Compound & Space group & Functional & Volume [Å^3/atom] & expt. \\
\hline
Ba3Co2O6 & I4/mmm, tetragonal & r²SCAN+U & 15.6 & - \\
LuCuSe2 & P-421m & DFT-r2SCAN & 22.0 & - \\
Y2Ni15Ag2 & R-3m, rhombohedral & DFT-r2SCAN & 12.9 & - \\
spinel CuNi2S4 & - & DFT-r2SCAN & 15.5 & - \\
Na5Au3 & I4/mcm, tetragonal & DFT-r2SCAN & 23.1 & - \\
CaMgSn & F-43m, cubic & DFT-r2SCAN & 30.2 & CaMgSn (Pnma): volume = 26.68 Å³/atom (diffraction) \\
Cu4NiGe2S7 & C2 & DFT-r2SCAN & 18.0 & - \\
MgPtTe2Br2 & P-3m1, trigonal & r²SCAN+rVV10 & 27.2 & - \\